First-principles data

Crystal, Space group, System, Method, Remark, Result, expt.
Cd3ZnS2Se2(010) surface, Cm, 4.1 Å thin film, PET-OMAD-S (machine-learned potential), -, surface energy γ 0.31 J m⁻², -
L10 TiAl, -, "substitutional boron on the aluminum site (B_Al), x_B = 25%", revPBE, -, electronic density of states near the Fermi level (within about 0.4 eV) 0.812 states/eV per atom, -
anti-Th3P4-type La4Bi3, -, -, LDA, -, electronic density of states near the Fermi level (within about 0.4 eV) 0.892 states/eV per atom, -
PtTe2, P-3m1, "(11-20) surface, 10.1 Å film", revPBE, doubtful: it includes the strain energy of another functional's geometry, surface energy γ 0.57 J m⁻², -
In4GaAs2Sb3, Cm, "Pb substituting for In (site 3 of 4), 1 in 12", PET-MAD-S 1.6+D3(BJ) (machine-learned potential), -, substitutional energy 0.91 eV, -
indium gallium aluminum arsenide In2GaAlAs4, Cm, "(010)-oriented surface, 6.2 Å thin film", PBEsol, -, surface energy γ 0.66 J m⁻², -
titanium molybdenum nitride TiMoN2, P-3m1, "(10-10)-oriented surface, 4.9 Å thin film", PBE, -, electronic density of states near the Fermi level (within about 0.2 eV) 0.510 states/eV per atom, -
ordered Ga0.2Al0.8Sb, Cm, "substitutional cadmium on the aluminum site (Cd_Al) (site 1 of 2), 1 in every 12 substituted", SevenNet-0+D3(BJ) (machine-learned potential), -, substitutional energy 0.18 eV, -
ordered Ta0.5Nb0.5W(001) surface, C2/c, 4.6 Å thin film, PBE, -, electronic density of states near the Fermi level (within about 0.2 eV) 1.310 states/eV per atom, -
awaruite (FeNi3), -, "(111)-oriented surface, 4.0 Å thin film", PBEsol, -, avg. NN distance rNN 2.386 Å; film thickness t from the outermost nuclear positions 1.950 Å; minimum interatomic distance 2.386 Å, -
CoAg2Cu intermetallic, C2/m, -, PBEsol, -, length of lattice vector a 8.843 Å; b lattice parameter 2.680 Å; cell length c 4.774 Å; mass per unit volume 10.06 g cm⁻³; avg. NN distance rNN 2.675 Å; lattice parameter β (conventional cell) 99.23 deg, -
1T-HfS2, P-3m1, "sheet, 2 layers", LDA, -, me* 0.41 mₑ, -
LiBeIrCu, F-43m, "(110) surface, 7.8 Å film", r²SCAN, doubtful: it includes the strain energy of another functional's geometry, surface energy γ 1.45 J m⁻², -
gallium arsenide GaAs, -, "(110) thin film, thickness ~10 Å, P replacing the outermost As atoms", PBE, -, "calculated direct gap Eg,dir 0.928 eV", -
Ta2SiGe, Imm2, "neutral Si interstitial, 32-atom cell", r2SCAN+SOC, -, electronic density of states near the Fermi level (within about 0.4 eV) 0.409 states/eV per atom, -
zincblende InP(110) surface, F-43m, 6.2 Å thin film, HSE06@PBE, -, calculated bandgap 1.14 eV, bulk InP (F-43m): band gap = 1.35 eV (300 K)
MgZnSiO4, Imma, -, PBEsol, -, formation energy per atom -2.43 eV/atom, -
PtNiGeSi(010) surface, P21/m, 7.1 Å thin film, PW91, doubtful: it includes the strain energy of another functional's geometry, surface energy γ 1.38 J m⁻², -
HfTiBN, R3m, -, PBEsol, -, length of lattice vector a 3.159 Å; cell length c 15.78 Å, -
CsPbBrCl2 perovskite, P4/mmm, -, PBEsol, doubtful: the cell and its end members may not have kept one structure, mixing enthalpy with respect to Pm-3m CsPbCl3 and Pm-3m CsPbBr3 1.641 meV/atom, -
Li2InGaO4, P-3m1, -, r²SCAN, -, reciprocal of the direction-averaged inverse hole effective mass 1.476 mₑ, -
LaGa2, P6/mmm, -, LDA, -, electronic density of states near the Fermi level (within about 0.2 eV) 0.563 states/eV per atom; Fermi-surface average of vF 4.440 10⁵ m/s, -
ordered Hf1.5Ti1.5N2, R32, "neutral nitrogen self-interstitial (N_i), 40 atoms/cell", LAK, -, electronic density of states near the Fermi level (within about 0.4 eV) 0.357 states/eV per atom, -
FeCo4 intermetallic, C2/m, "(001)-oriented surface, 5.3 Å thin film", PBEsol, -, magnetic moment per atom 1.91 μB per atom, -
cubic HgTe, F-43m, -, MACE-MPA-0 (machine-learned potential), -, Voigt–Reuss–Hill shear modulus 14.54 GPa; VRH-averaged elastic modulus E 38.70 GPa; C11 49.34 GPa; C12 32.47 GPa; C44 20.94 GPa; Poisson's ratio (Hill) 0.331, "shear modulus = 14.6 GPa (290 K, Hill average from single-crystal stiffnesses), Young's modulus = 39.4 GPa (290 K, Hill average from single-crystal stiffnesses), C11 = 54.8 GPa (zincblende, 290 K), C12 = 36.76 GPa (single crystal, 290 K, ultrasonic), C44 = 20.4 GPa (single crystal, 290 K), Poisson's ratio = 0.344 (isotropic average of measured elastic constants)"
TiNbCo4 intermetallic, F-43m, "neutral antisite titanium on the niobium sublattice (Ti_Nb), 24 atoms/cell", PBEsol, -, electronic density of states near the Fermi level (within about 0.4 eV) 1.431 states/eV per atom; spin polarization near EF -11.93 %; maximum spin magnetic moment on a single atom 0.450 μ_B, -
Sc2TiSiO7, Cm, -, HSE03, -, calculated bandgap 5.62 eV, -
LiIn intermetallic, Pm-3m, "neutral indium monovacancy (V_In), 32 atoms/cell", r²SCAN, -, electronic density of states near the Fermi level (within about 0.4 eV) 0.300 states/eV per atom, -
211 MAX phase Nb2AlC, -, -, PBEsol, -, electronic density of states near the Fermi level (within about 0.2 eV) 0.395 states/eV per atom, -
lead cadmium tin telluride Pb4CdSnTe6, P-3m1, "substitutional antimony on the lead site (Sb_Pb) (site 2 of 2), 1 in every 12 substituted", r²SCAN, -, calculated widest DOS gap near the Fermi level EF 0.668 eV; calculated HOMO-LUMO gap 0.000 eV, -
strontium palladium arsenide SrPd2As2, I4/mmm, "neutral palladium monovacancy (V_Pd), 25 atoms per supercell, pure elements as reference", PBE, -, ΔEf 0.76 eV, -
LaSb2, Cmce, "(110) surface, 6.7 Å film", PBE, -, work function Φ 3.77 eV, -